{"compound": "ζ-Nb4C3", "method": "r2SCAN", "computed band gap [eV]": 0.00}
{"compound": "Sc4BCl5", "space_group": "C2/m", "method": "PBEsol", "density [g/cm³]": 3.09, "states at Fermi level [per eV per atom]": 0.40}
{"compound": "Cs2NaBiI6", "space_group": "I4/m", "method": "r2SCAN+rVV10", "formation energy [eV per atom]": -1.23}
{"compound": "Au3RbS2", "space_group": "P63/mmc", "method": "r2SCAN+rVV10", "formation energy [eV per atom]": -0.37}
{"compound": "half-Heusler PtYSb", "method": "r2SCAN+rVV10", "computed least direct gap [eV]": 0.55, "experiment": "band gap = 0.16 eV (high-temperature resistivity)"}
{"compound": "CdHgO2", "space_group": "Cm", "method": "HSE06", "computed band gap [eV]": 1.74}
{"compound": "VNb4Rb5O15", "space_group": "P4", "method": "a learned potential, harmonic, on a structure that the potential relaxed and DFT didn't", "lowest optical phonon at Γ (negative if imaginary) by a learned potential [cm⁻¹]": -153, "highest phonon at Γ without the LO shift by a learned potential [cm⁻¹]": 939, "lowest phonon among the waves that double the cell (negative if imaginary) by a learned potential [cm⁻¹]": -156, "most imaginary phonon (negative, or 0 if there is none) by a learned potential [cm⁻¹]": -156, "top of the phonon spectrum by a learned potential [cm⁻¹]": 975}
{"compound": "RuCsSe2", "space_group": "C2/c", "method": "r2SCAN", "computed least direct gap [eV]": 0.48}
{"compound": "NaZn4SbAs2", "space_group": "R-3m", "method": "r2SCAN", "formation energy [eV per atom]": -0.30}
{"compound": "Li2GeS3", "space_group": "Cmc21", "method": "r2SCAN+rVV10", "shear modulus [GPa]": 17, "Young's modulus [GPa]": 45}
{"compound": "Fe3VS4", "space_group": "Cc", "method": "r2SCAN+rVV10", "density [g/cm³]": 4.84, "energy above competing phases [meV/atom]": 40, "cohesive energy [eV/atom]": 4.70}
{"compound": "Ni2YB2", "space_group": "C2/c", "method": "r2SCAN+rVV10", "mismatch between the filled Ni d states and palladium's [eV]": 0.50}
{"compound": "In2Au3PtDy2", "space_group": "P-4m2", "method": "PBE", "remark": "4f moments left out", "magnetic moment [μB per atom]": 0.00}
{"compound": "Ra7Sr3O20", "space_group": "Pmmm", "method": "HSE06", "computed band gap [eV]": 4.05}
{"compound": "TiCrCsCl6", "space_group": "Imma", "method": "PBE", "computed band gap [eV]": 0.00}
{"compound": "Ni2NaRbF6", "space_group": "P4/mmm", "method": "r2SCAN+rVV10", "volume [Å³ per atom]": 12.5}